Calculated properties

- Hf2ZrTaN4 [Pmm2]: HSE theoretical bandgap energy 0.00 eV
- platinum dioxide [P6_3mc], -2% biaxial strain in the (0001) plane: HSE06+D3(BJ) theoretical bandgap energy 3.22 eV; vs observed: PtO2 (P-3m1): band gap 1.8 eV (nanostructure, quoted from Jin et al.)
- double perovskite Ba2MgTeO6: M06 theoretical bandgap energy 4.95 eV
- LuInF4 [C2/c]: HSE03+SOC theoretical bandgap energy 3.56 eV
- KNaTiF6 [P312], +1% biaxial strain in the (10-10) plane: evGW0@r²SCAN theoretical bandgap energy 11.09 eV
- Be3HgTe4 [P-43m], -3% biaxial strain in the (110) plane: B3PW91 theoretical bandgap energy 1.91 eV
- CdGa2SiN4 [I-42m], at 10 GPa: GGA-PBEsol theoretical bandgap energy 1.85 eV
- PbSi2Ge3 [Imm2], on the lattice of SnSi2Ge3: HSE (remark: doubtful) theoretical bandgap energy 0.29 eV
- Mn6N [P-31m], +1.6% biaxial strain in the (0001) plane, other dimensions held: WC theoretical bandgap energy 0.00 eV
- CsRb2Ir3S6 [Cm]: HSE theoretical bandgap energy 2.33 eV
- BaTaN2 [R-3m]: HSE theoretical bandgap energy 0.00 eV
- CePtIn3 [I4mm]: HSEsol theoretical bandgap energy 0.00 eV
- K3P [P63/mmc]: HSE06@PBE theoretical bandgap energy 0.93 eV
- zinc-blende magnesium selenide, +1.2% biaxial strain in the (001) plane: GGA-PBEsol theoretical bandgap energy 2.45 eV; vs observed: unstrained MgSe (zinc blende, F-43m): band gap 4.05 eV (300 K)
- BaTiAs2 [P6_3/mmc], +3.6% biaxial strain in the (0001) plane, other dimensions held: HSE theoretical bandgap energy 0.00 eV
- silicon phosphide [C2/m]: HSE theoretical bandgap energy 1.64 eV; vs observed: SiP (Cmc21): band gap 1.71 eV
- Ba2Ga2Al2Se5S3 [P1]: DD-r²SCANH theoretical bandgap energy 3.88 eV
- CaY2InS [P4/mmm]: HSE theoretical bandgap energy 0.00 eV
- Ba2La4SO7 [R3m]: r²SCAN theoretical bandgap energy 3.91 eV
- HfPtS3Se [Cm]: HSE06+D3(BJ) theoretical bandgap energy 0.77 eV
- Ta2CrTiMn2 [C2/m]: PBEsol+SOC theoretical bandgap energy 0.00 eV
- ordered K0.5Rb0.5AlSi [P4mm]: HSE12 theoretical bandgap energy 0.00 eV
- Hf2Pt2AlSb [I-42d]: revPBE0 theoretical bandgap energy 2.01 eV
- Rb2K3AgO2Te [Pmm2], +1% biaxial strain in the (100) plane: GGA-PBEsol theoretical bandgap energy 1.44 eV